tetragonal YSc2InN4 (yttrium scandium indium nitride) in I-4m2, #119, under uniaxial strain of -2% in the [001] direction by DFT-PBEsol (remark: without LO-TO splitting) => ω_max(Γ) 561 cm⁻¹
tetragonal TiPtSiP in P4/nmm, #129 by MACE-MPA-0 (machine-learned potential) (remark: without LO-TO splitting) => ω_max(Γ) 285 cm⁻¹
boron nitride, 2D form, uniaxially strained by -1.2% along a shortest lattice vector by DFT-r2SCAN (remark: without LO-TO splitting) => ω_max(Γ) 1406 cm⁻¹
monoclinic zinc metasilicate in C2/m, #12, under uniaxial strain of +1% in the [010] direction by rigid-ion Morse (force field) (remark: doubtful: it relaxed to a cell whose proportions differ from the given one's by over 8%; without LO-TO splitting) => ω_max(Γ) 960 cm⁻¹
rock-salt titanium nitride in Fm-3m, #225, (001) plane strained biaxially by +1.2% by GFN1-xTB (tight binding) (remark: without LO-TO splitting) => ω_max(Γ) 309 cm⁻¹
tetragonal RbCuMgF4 (rubidium copper magnesium fluoride) in P4/mmm, #123 by SevenNet-0 (machine-learned potential) (remark: without LO-TO splitting) => ω_max(Γ) 519 cm⁻¹
Ga2AlAs3 in P3m1, +3% biaxial strain in the (0001) plane, other dimensions held by GFN1-xTB (tight binding) (remark: without LO-TO splitting) => ω_max(Γ) 309 cm⁻¹
monoclinic FePd3B4 (iron palladium boride) in Pm, #6 by PET-OMat-S (machine-learned potential) (remark: without LO-TO splitting) => ω_max(Γ) 893 cm⁻¹
orthorhombic Sc7InN8 (scandium indium nitride) in Cmmm, #65 by PET-MAD-S 1.6 (machine-learned potential) (remark: without LO-TO splitting) => ω_max(Γ) 633 cm⁻¹
trigonal Pt-Cu-Al compound PtCuAl3 in P3m1, #156, (0001) plane strained biaxially by +1% by PET-OMAD-S (machine-learned potential) (remark: without LO-TO splitting) => ω_max(Γ) 362 cm⁻¹
cubic potassium bromide in Fm-3m, #225, using the KCl cell parameters by DFT-PBE (remark: without LO-TO splitting) => ω_max(Γ) 141 cm⁻¹; vs experimental value: KBr (Fm-3m): highest zone-centre phonon 115 cm⁻¹ (film, far-infrared transmission)
tetragonal silver(II) oxide in P42/mmc, #131 by PET-OMAD-S (machine-learned potential) (remark: without LO-TO splitting) => ω_max(Γ) 483 cm⁻¹
GeSiN2O in Cc, +2% uniaxial strain along [010] by DFT-PBEsol (remark: without LO-TO splitting) => ω_max(Γ) 986 cm⁻¹
monoclinic SnGeF8 in C2/m, #12 by PBE+D3(BJ) (remark: without LO-TO splitting) => ω_max(Γ) 758 cm⁻¹
GeSnSSe in P4/mmm by DFT-PBE (remark: without LO-TO splitting) => ω_max(Γ) 138 cm⁻¹
orthorhombic Pb2Mg3S4Se in Imm2, #44 by PET-OMat-S (machine-learned potential) (remark: without LO-TO splitting) => ω_max(Γ) 339 cm⁻¹
tetragonal Ir-Co-Ni compound IrCo2Ni in P4/mmm, #123, at 16 GPa by DFT-PBE (remark: without LO-TO splitting) => ω_max(Γ) 276 cm⁻¹
orthorhombic CsPbClI2 in Pmmm, #47 by DFT-PBE (remark: without LO-TO splitting) => ω_max(Γ) 97 cm⁻¹
trigonal YAl2Si2 (yttrium aluminum silicide) in P-3m1, #164, at 8 GPa by SevenNet-0 (machine-learned potential) (remark: without LO-TO splitting) => ω_max(Γ) 390 cm⁻¹
cadmium chloride, 2D form, uniaxially strained in-plane by +1%, normal to a shortest lattice vector by DFT-PBE (remark: without LO-TO splitting) => ω_max(Γ) 222 cm⁻¹
1T-platinum disulfide, using the PtSe2 cell parameters by PBE+D3(BJ) (remark: without LO-TO splitting) => ω_max(Γ) 303 cm⁻¹; vs experimental value: PtS2 (P-3m1): highest zone-centre phonon 343 cm⁻¹ (film, Raman)
SnSiC2 in P-4m2, +1% biaxial strain in the (100) plane by DFT-PBEsol (remark: without LO-TO splitting) => ω_max(Γ) 694 cm⁻¹
tetragonal KNa2AgO2 (potassium sodium silver oxide) in I4mm, #107 by PBEsol+D4 (remark: without LO-TO splitting) => ω_max(Γ) 539 cm⁻¹
rock-salt TiC in Fm-3m, at 5 GPa by MACE-MPA-0 (machine-learned potential) (remark: without LO-TO splitting) => ω_max(Γ) 480 cm⁻¹